Calculated properties

We ran PBE+D3(BJ) on WMo4S10 (space group Cm) (+3% biaxial strain in the (100) plane) and found that its hole effective mass (harmonic mean over directions) is 0.682 m₀, its total energy per atom referenced to zero strain is 15.13 meV/atom and its direction-averaged in-plane stress σ_ip (positive for tension) is 4.533 GPa.

When PbZnSeTe (space group R3m) is calculated with PBE (remark: doubtful: it includes the strain energy of another functional's geometry), the E_form is -0.3 eV per atom.

When Ta3Si5C8 (space group P-4) is calculated with r2SCAN, the mean atomic volume is 12 Å3/atom.

When ordered W0.25Mo0.75S2 (space group Pmm2) (+1% biaxial strain in the (010) plane) is calculated with MACE-MPA-0+D3(BJ) (machine-learned potential), the total energy per atom referenced to zero strain is 3.859 meV/atom and the direction-averaged in-plane stress σ_ip (positive for tension) is 3.373 GPa.

When the sodium chromium selenide NaCrSe2 (space group C2/m) (at 1 GPa) is calculated with PBE (remark: not the ground state), the hole effective mass (harmonic mean over directions) is 0.495 m₀ and the maximum site-projected spin moment is 2.793 μB. When NaCrSe2 (R-3m) at ambient pressure is measured, the ordered moment is 2.36 μB (for Cr, powder neutron diffraction).

We ran optB86b-vdW+U on hexagonal Gd2O3 (space group P-3m1) (-3% uniaxial strain along [1-100]) and found that its magnetic moment is 2.8 Bohr magnetons per atom.

When Zn2TiSnO6 (space group C2/m) is calculated with MACE-MPA-0 (machine-learned potential), the B_0 is 123 GPa.

When SrC2N2Se2 (space group C2/c) (-1.2% uniaxial strain along [001]) is calculated with PBEsol, the mean atomic volume is 20 Å3/atom.

When the Pt-Ag-Cu compound PtAgCu2 (space group R-3m) (-1.6% uniaxial strain along [0001]) is calculated with PBE, the mean atomic volume is 14 Å3/atom.

We ran vdW-DF-C09 on RuO4 (ruthenium tetraoxide) (space group C2/c) (at 8 GPa) (remark: doubtful) and found that its hole effective mass (harmonic mean over directions) is 1.326 m₀.

When ordered Cd0.25Zn0.75O (space group Cm) (+2% biaxial strain in the (100) plane) is calculated with MACE-MPA-0 (machine-learned potential), the mean atomic volume is 14 Å3/atom.

We ran WC on rock-salt BaS (space group Fm-3m) (+1.5% biaxial strain in the (001) plane, other dimensions held) (remark: doubtful) and found that its conduction-band effective mass is 0.40 m₀.

When a sheet of aluminum gallium selenide AlGa5Se6 (+0.75% biaxial strain in its plane) is calculated with PET-MAD-S 1.6+D3(BJ) (machine-learned potential) (remark: without LO-TO splitting), the highest optical phonon frequency at Γ is 386 cm-1.

When SrTiO3 (space group R3m) is calculated with GW (G0W0 from PBE), the calculated energy band gap is 3.4 eV. As measured, SrTiO3 (perovskite) has a band gap of 3.2 eV (indirect, approximate).

We ran GW (G0W0 from PBEsol) on the hafnium nickel silicide HfNiSi (space group F-43m) (+2.25% uniaxial strain along [001]) and found that its calculated energy band gap is 1.2 eV.

We ran WC on the thallium sodium fluoride TlNaF2 (space group R-3m) (on the lattice of KNaF2) and found that its calculated lowest direct band-gap energy E_dir is 2.908 eV.

When spinel copper cobalt sulfide is calculated with PBEsol, the N(E) within ~0.4 eV of E_F is 0.458 states/eV per atom.

We ran HSE06+D3(BJ) on a sheet of BiTeCl (bismuth tellurium chloride) (+0.8% uniaxial strain along a shortest lattice vector) and found that its calculated energy band gap is 2.5 eV.

We ran PET-OMat-S (machine-learned potential) on Li2ScVRh4 (space group R-3m) and found that its frequency of the lowest Γ-point optical mode (negative values denote imaginary frequencies) is 98.27 cm-1.

When the Fe-Co-Ni compound FeCo2Ni (space group P4/mmm) (+2.4% biaxial strain in the (001) plane) is calculated with PBEsol, the N(E) within ~0.2 eV of E_F is 1.128 states/eV per atom, the average band velocity magnitude at E_F is 2.817 10⁵ m/s, the spin polarization near the Fermi level is -63.59 %, the maximum site-projected spin moment is 2.418 μB, the total energy per atom referenced to zero strain is 9.958 meV/atom and the direction-averaged in-plane stress σ_ip (positive for tension) is 6.008 GPa.

When Mo2Nb2SSe7 (space group P3m1) is calculated with PBE+rVV10L (remark: doubtful), the N(E) within ~0.4 eV of E_F is 0.384 states/eV per atom.

We ran PBE on cubic perovskite lanthanum iron oxide and found that its mean atomic volume is 12 Å3/atom. When LaFeO3 (Pnma) is measured, the volume is 12.10 Å³/atom (50 K, diffraction).

When 1T-TaS2 (space group P-3m1) is calculated with PBE+D3(BJ), the cell parameter a is 3.327 Å, the unit-cell parameter c is 5.782 Å, the D_calc is 7.342 g cm⁻³, the average nearest-neighbor distance ⟨d_NN⟩ is 2.466 Å, the shortest S–neighbor distance in the first coordination shell is 2.466 Å and the maximum distance from S to its first-shell neighbors is 2.466 Å. Experiment gives it a = 3.365 Å (1T) and a density of 7.16 g/cm³ (1s, x-ray).

We ran PBE on the V-Ta compound VTa (space group P-3m1) and found that its N(E) within ~0.2 eV of E_F is 1.735 states/eV per atom and its average band velocity magnitude at E_F is 2.192 10⁵ m/s.

When a sheet of ordered PbS0.5Se0.5 is calculated with LDA (remark: doubtful), the ionization potential (IP) is 4.6 eV.

We ran PET-OMat-S+D3(BJ) (machine-learned potential) on the yttrium scandium indium nitride YSc2InN4 (space group Pmm2) and found that its mean atomic volume is 12 Å3/atom.

When the yttrium scandium indium nitride YSc4InN6 (space group Cm) (+1.2% shear strain between [010] and [001]) is calculated with r2SCAN (remark: without LO-TO splitting), the highest optical phonon frequency at Γ is 654 cm-1.

We ran LDA on the Ag-Al compound AgAl (space group P-6m2) (+1.6% biaxial strain in the (0001) plane, other dimensions held) and found that its calculated energy band gap is 0.0 eV.

When NbTa3N4O4 (space group Cm) (+3% biaxial strain in the (001) plane) is calculated with r2SCAN, the calculated lowest direct band-gap energy E_dir is 2.499 eV.

When MnSO4 (manganous sulfate) (space group Cmcm) (spins alternating (001) planes) is calculated with r2SCAN, the magnetic moment is 0.0 Bohr magnetons per atom.

We ran PBE on ordered PdGe0.5Si0.5 (space group P4mm) and found that its mean atomic volume is 15 Å3/atom.

When a sheet of Al6Se5S is calculated with SCAN, the ionization potential (IP) is 6.1 eV.